Computed values

| formula | symmetry | case | measured | functional | remark | result |
|---|---|---|---|---|---|---|
| WGeSi | Cmcm, no. 63 | uniaxial strain ∥ [100]: -0.8% | - | SCAN | - | density of states within about 0.2 eV of the Fermi energy 0.092 states/eV per atom; energy relative to the unstrained structure 1.279 meV/atom; longitudinal stress in uniaxial tension (+) or compression (−) -3.544 GPa |
| AuGaPAs | Pmm2, no. 25 | - | - | DFT-LDA | - | density of states within about 0.2 eV of the Fermi energy 0.353 states/eV per atom; Fermi-surface average of v<sub>F</sub> 6.887 10⁵ m/s |
| AuAg<sub>3</sub> | R-3m, no. 166 | - | - | GGA-PBEsol | - | density of states within about 0.2 eV of the Fermi energy 0.267 states/eV per atom; Fermi-surface average of v<sub>F</sub> 13.34 10⁵ m/s |
| BaCuBi | P63/mmc | at 1 GPa | - | WC | - | density of states within about 0.2 eV of the Fermi energy 0.101 states/eV per atom |
| FeSb2 | I4/mcm | -0.5% uniaxial strain along [001] | - | GGA-PBEsol | - | density of states within about 0.2 eV of the Fermi energy 0.833 states/eV per atom; maximum spin magnetic moment on a single atom 1.474 μ_B; energy relative to the unstrained structure 0.217 meV/atom; longitudinal stress in uniaxial tension (+) or compression (−) -0.790 GPa |
| C15 ZrCo<sub>2</sub> | Fd-3m, no. 227 | moments aligned ferromagnetically | - | rSCAN | - | density of states within about 0.2 eV of the Fermi energy 0.678 states/eV per atom; spin polarisation in the vicinity of the Fermi level 22.81 %; maximum spin magnetic moment on a single atom 1.268 μ_B |
| MgBi | P-6m2, no. 187 | - | - | GGA-PBEsol | - | density of states within about 0.2 eV of the Fermi energy 0.523 states/eV per atom; Fermi-surface average of v<sub>F</sub> 10.14 10⁵ m/s |
| NiAs-type MoN | - | ε = +1% along [0001], all other strain components zero | - | DFT-LDA | - | density of states within about 0.2 eV of the Fermi energy 0.807 states/eV per atom; Fermi-surface average of v<sub>F</sub> 3.601 10⁵ m/s |
| HfVS2Se2 | - | sheet | - | revPBE | - | density of states within about 0.2 eV of the Fermi energy 0.404 states/eV per atom; spin polarisation in the vicinity of the Fermi level 78.44 %; maximum spin magnetic moment on a single atom 1.097 μ_B |
| isoferroplatinum (Pt<sub>3</sub>Fe) | - | - | ordered moment 3.3 μB (for Fe) | r²SCAN | not the ground state | density of states within about 0.2 eV of the Fermi energy 0.770 states/eV per atom; Fermi-surface average of v<sub>F</sub> 4.012 10⁵ m/s; spin polarisation in the vicinity of the Fermi level -21.28 %; maximum spin magnetic moment on a single atom 3.520 μ_B |
| MnS | Fm-3m | - | ordered moment 4.54 μB (powder, for Mn, 4.2 K, neutron diffraction) | DFT-LDA | not the ground state | density of states within about 0.2 eV of the Fermi energy 0.575 states/eV per atom; Fermi-surface average of v<sub>F</sub> 6.069 10⁵ m/s; spin polarisation in the vicinity of the Fermi level -18.82 %; maximum spin magnetic moment on a single atom 4.155 μ_B |
| TiCrN<sub>2</sub> | P3m1, no. 156 | uniaxial strain ∥ [0001]: -0.75% | - | vdW-DF-cx | - | density of states within about 0.2 eV of the Fermi energy 0.673 states/eV per atom; Fermi-surface average of v<sub>F</sub> 3.369 10⁵ m/s; spin polarisation in the vicinity of the Fermi level -19.35 %; maximum spin magnetic moment on a single atom 2.041 μ_B |
| InAs | P6<sub>3</sub>/mmc, no. 194 | - | - | LDA (VWN) | - | density of states within about 0.2 eV of the Fermi energy 0.405 states/eV per atom; Fermi-surface average of v<sub>F</sub> 7.780 10⁵ m/s |
| BC8 Sn | - | uniaxial strain ∥ [001]: +2% | - | TPSS | - | density of states within about 0.2 eV of the Fermi energy 0.293 states/eV per atom |
| δ-TiCu | - | uniaxial strain ∥ [100]: +1.2% | - | r²SCAN | - | density of states within about 0.2 eV of the Fermi energy 1.146 states/eV per atom; Fermi-surface average of v<sub>F</sub> 3.988 10⁵ m/s; energy relative to the unstrained structure -1.277 meV/atom; longitudinal stress in uniaxial tension (+) or compression (−) -1.377 GPa |
| L12 ScIn<sub>3</sub> | - | - | - | r²SCAN | - | density of states within about 0.2 eV of the Fermi energy 0.465 states/eV per atom; polycrystalline shear modulus in the Voigt-Reuss-Hill approximation 25.25 GPa; VRH Young's modulus 66.98 GPa; C<sub>11</sub> 102.9 GPa; C<sub>12</sub> 44.95 GPa; C<sub>44</sub> 23.04 GPa |
| PbC<sub>3</sub> | P-4m2, no. 115 | - | - | GGA-PBEsol | - | density of states within about 0.2 eV of the Fermi energy 0.367 states/eV per atom; Fermi-surface average of v<sub>F</sub> 6.651 10⁵ m/s |
| MnPtPdNi | Pmmm, no. 47 | - | - | GGA-PBE | - | density of states within about 0.2 eV of the Fermi energy 0.905 states/eV per atom; Fermi-surface average of v<sub>F</sub> 3.115 10⁵ m/s; spin polarisation in the vicinity of the Fermi level -5.66 %; maximum spin magnetic moment on a single atom 3.539 μ_B |
| hcp Cd | - | (10-10) in-plane biaxial strain of -1.5% | - | revPBE+D3(BJ) | - | density of states within about 0.2 eV of the Fermi energy 0.232 states/eV per atom; Fermi-surface average of v<sub>F</sub> 13.65 10⁵ m/s |
| fcc Pt | - | - | shear modulus 61.2 GPa (fcc), Young's modulus 170 GPa (fcc, 293 K), C11 348.7 GPa (single crystal, 300 K, inelastic X-ray scattering), C12 250.7 GPa (fcc, 298 K) | r²SCAN | - | density of states within about 0.2 eV of the Fermi energy 1.774 states/eV per atom; Fermi-surface average of v<sub>F</sub> 4.186 10⁵ m/s; polycrystalline shear modulus in the Voigt-Reuss-Hill approximation 55.33 GPa; VRH Young's modulus 155.2 GPa; C<sub>11</sub> 320.9 GPa; C<sub>12</sub> 237.0 GPa |
| TaPtS<sub>4</sub> | P2/m, no. 10 | under 0.5 GPa | - | r2SCAN+D3(BJ) | - | density of states within about 0.2 eV of the Fermi energy 0.532 states/eV per atom |
| Sr<sub>2</sub>ZrRuO<sub>6</sub> | P4/mmm, no. 123 | - | - | AM05 | not the ground state; doubtful | density of states within about 0.2 eV of the Fermi energy 0.399 states/eV per atom; maximum spin magnetic moment on a single atom 0.765 μ_B |
| Ge<sub>2</sub>SiC | Cm, no. 8 | uniaxial strain ∥ [001]: +4.5% | - | r²SCAN | - | density of states within about 0.2 eV of the Fermi energy 0.101 states/eV per atom; energy relative to the unstrained structure 20.50 meV/atom; longitudinal stress in uniaxial tension (+) or compression (−) 8.336 GPa |
| Hf2ZrTi2N5 | Imm2 | +1.6% biaxial strain in the (100) plane | - | r²SCAN | - | density of states within about 0.2 eV of the Fermi energy 0.397 states/eV per atom; energy relative to the unstrained structure 9.489 meV/atom; ⟨σ<sub>∥</sub>⟩ (tension positive) 8.697 GPa |